## stannite Cu$_2$CdSnSe$_4$ in I-42m, +0.5% equibiaxial strain in (001)
DFT-PBEsol results
volume: 24.0 Å^3/atom
lab value: unstrained Cu2CdSnSe4 (I-42m): volume 24.26 Å³/atom (diffraction)

## TiTaC$_2$ in P4/mmm
PET-OMAD-S (machine-learned potential) results
volume: 10.4 Å^3/atom

## Pb$_3$Sn$_2$MgS$_6$ in P4mm, at p = 0.5 GPa
DFT-r2SCAN results
volume: 24.7 Å^3/atom

## ZrTiSi$_4$ in Amm2, -3.6% equibiaxial strain in (100)
MACE-MPA-0 (machine-learned potential) results
volume: 14.8 Å^3/atom

## Hf$_2$ZrS$_5$Se in P3m1, -1.5% equibiaxial strain in (0001)
r2SCAN+D3(BJ) results
volume: 22.3 Å^3/atom

## Ca$_2$Zn$_3$O$_5$ in Immm, at p = 8 GPa
MACE-MPA-0 (machine-learned potential) results
volume: 11.5 Å^3/atom

## HfTi$_2$Ni$_2$Si$_3$ in Pm, +2% equibiaxial strain in (001)
DFT-PBEsol results
volume: 14.3 Å^3/atom

## BiAlO$_3$ in R3m
DFT (LDA) results
volume: 10.6 Å^3/atom

## ReRh$_3$ in P6$_3$/mmc
DFT-PBE results
volume: 14.1 Å^3/atom

## NiTa$_2$ in Fm-3m
DFT-PBEsol results
volume: 17.0 Å^3/atom
lab value: NiTa2 (I4/mcm): volume 15.55 Å³/atom (diffraction)

## Ge$_2$TiSbTe$_5$ in P3m1, -2% uniaxial deformation along [11-20]
rev-vdW-DF2 results
volume: 27.9 Å^3/atom

## Cs$_2$Ba$_2$Cl$_3$Br$_3$ in Pmm2
DFT-r2SCAN results
volume: 45.9 Å^3/atom